Simulation summary

TaVO5 [Pm]
functional: PET-MAD-S 1.6 (machine-learned potential)
average volume per atom: 12.4 Å³ per atom
observed: TaVO5 (Pnma): volume = 16.19 Å³/atom (diffraction)

CdHgSe2 [P3m1]
functional: PBEsol
average volume per atom: 28.7 Å³ per atom

CdSn5O6 [Cm], at 10 GPa
functional: PBE+D3(BJ)
average volume per atom: 14.6 Å³ per atom

CrNbS2O10 [P4]
functional: CHGNet 0.3.0 (machine-learned potential)
average volume per atom: 11.8 Å³ per atom